Calculations on Ag3Mg2Li (space group P-3m1) with DFT (PBEsol) yield an average volume per atom of 16.9 A^3/atom.

With DFT (PBEsol), we obtain for SnSiO4 (space group I-4) a m_e* of 0.60 m0.

Calculations on wurtzite zinc sulphide (space group P63mc) with AM05 (remark: without LO-TO splitting) yield a maximum zone-center phonon frequency (no LO-TO splitting) of 334 cm^-1. When ZnS (F-43m) is measured, the highest zone-centre phonon is 276.9 cm⁻¹ (inelastic neutron scattering at room temperature).

With HSE06@PBE, we obtain for Al3PSb2 (space group I-4m2) (under +3.38% shear between [001] and [100]) a theoretical bandgap energy of 1.40 eV.

Calculations on wurtzite beryllia (space group P63mc) (at 12 GPa) with DFT (PBEsol) yield a m_h* (harmonic average over directions) of 1.029 m0, a modulus of rigidity (Hill average) of 162.8 GPa, a Young's modulus (Voigt–Reuss–Hill average) of 404.4 GPa, a C11 of 492.0 GPa and a C12 of 166.4 GPa. In the lab, BeO (P63mc) at ambient pressure shows a shear modulus of 161.8 GPa (polycrystal, 298 K) and a C12 of 126.5 GPa (single crystal, 300 K). In the lab, BeO (bromellite, P63mc) at ambient pressure shows a C11 of 470 GPa. In the lab, BeO (hexagonal, P63mc) at ambient pressure shows a Young's modulus of 386 GPa (293 K).

Calculations on W2IrCu (space group Pmm2) with DFT (r2SCAN) yield a theoretical bandgap energy of 0.00 eV.

With PBE+D3(BJ), we obtain for 1T-SnSSe (+1% (0001) biaxial strain) a modulus of rigidity (Hill average) of 20.97 GPa, a Young's modulus (Voigt–Reuss–Hill average) of 52.24 GPa, a C11 of 106.7 GPa, a C12 of 28.71 GPa and a C13 of 16.74 GPa.

With DFT (PBEsol), we obtain for β-lithium antimonide (-0.8% strain applied along the [110] axis) a Voigt-Reuss-Hill Poisson ratio ν_VRH of 0.179, a polycrystalline longitudinal elastic wave velocity v_l of 4.545 km/s, a transverse acoustic velocity v_T in polycrystalline form of 2.843 km/s and a Debye temperature Θ_D from the average sound velocity of 362.7 K.

Calculations on HgAs2O6 (space group P-31m) with PET-OMAD-S (machine-learned potential) (remark: without LO-TO splitting) yield a maximum zone-center phonon frequency (no LO-TO splitting) of 700 cm^-1.

Calculations on dinickel silicide (space group I4/mmm) with DFT (PBE) (remark: doubtful: it includes the strain energy of another functional's geometry) yield a formation energy from the elements of -0.36 eV per atom. In the lab, Ni2Si (orthorhombic, Pnma) shows a formation enthalpy of -34.1 kcal/mol, or -0.493 eV/atom (298 K).

With PBE+D3(BJ), we obtain for hexagonal GaInO3 an average volume per atom of 12.0 A^3/atom. Experiment gives GaInO3 (P63/mmc) a volume of 11.42 Å³/atom (diffraction).

Calculations on CuAu-I AlGaAs2 (-3.6% strain applied along the [001] axis) with DFT (PBEsol) yield an average volume per atom of 22.5 A^3/atom.